## Y2Sc2AlInN6 (space group P2/m), -4.5% biaxial strain in the (001) plane
PBEsol results
remark: doubtful: the gap is so narrow that the bands may be inverted
hole conductivity effective mass (directional harmonic mean): 0.450 m0

## Ta$_2$O$_5$ (space group Pmmn), +1.5% [001] uniaxial strain, lateral dimensions fixed
revPBE results
electron band mass: 0.47 m0

## AlB$_5$P$_6$ (space group Amm2)
GFN1-xTB (tight binding) results
average DOS within approximately ±0.4 eV of the Fermi level: 0.098 states/eV per atom

## ZnSn2O5 (space group Cmcm)
PBEsol results
heat of formation: -1.7 eV per atom

## ordered Mg$_{0.5}$Zn$_{0.5}$O (space group C2/m), +1% strain applied along the [010] axis
r2SCAN results
ΔE vs. the undeformed cell: 0.775 meV atom⁻¹
uniaxial stress (tension positive): 2.591 GPa

## NbCoAl (space group Amm2), +1% uniaxial strain along [010]
PET-OMat-S (machine-learned potential) results
atomic volume: 14 Å^3/atom

## ordered TiSi$_{0.5}$Ge$_{0.5}$ (space group Pmmm), biaxially strained by +3% in the (001) plane
PBE results
longest center-to-vertex distance in the Ti coordination polyhedron: 2.883 Å
lattice strain perpendicular to the (001) planes: -4.515 %

## Ga5P4As (space group Imm2)
HSE06@PBE results
theoretical smallest valence-to-conduction band gap at the same k-point: 2.078 eV
observed: GaP0.8As0.2 (alloy, F-43m): smallest direct gap 2.44 eV (polycrystal, 1e+17 carriers per cm³, 300 K, electroreflectance)

## Sr$_3$Si$_2$Sb$_4$ (space group C2/c)
LDA results
hole conductivity effective mass (directional harmonic mean): 0.282 m0

## Na$_3$FeO$_4$ (space group Pmn2$_1$), biaxially strained by -0.8% in the (001) plane
LDA results
longest center-to-vertex distance in the O coordination polyhedron: 1.734 Å
lattice strain perpendicular to the (001) planes: 0.710 %

## LaH2F (space group P6/mmm), +2% uniaxial strain along [11-20]
GW (G0W0@PBE) results
theoretical smallest valence-to-conduction band gap at the same k-point: 3.596 eV

## GaAl$_5$P$_3$Sb$_3$ (space group Cm)
PET-OMat-S (machine-learned potential) results
Debye characteristic temperature from elastic data: 332.2 K

## Bi$_3$SbSe$_2$Te$_4$, 2D sheet, under an in-plane biaxial strain of +1.5%
RPBE results
remark: doubtful
ionization potential: 5.7 eV

## ReGe$_2$ (space group I4/mmm)
PBEsol results
bulk modulus B: 188 GPa

## CsKO (space group F$\bar{4}$3m)
PBE+D3(BJ) results
atomic volume: 26 Å^3/atom

## 4H-Ge, under biaxial strain of +2.25% in the (10$\bar{1}$0) plane, other dimensions fixed
PBEsol results
remark: without LO-TO splitting
highest phonon wavenumber at q = 0 (without LO–TO splitting): 275 cm^-1
observed: unstrained Ge (Fd-3m): highest zone-centre phonon 301 cm⁻¹ (Raman spectroscopy)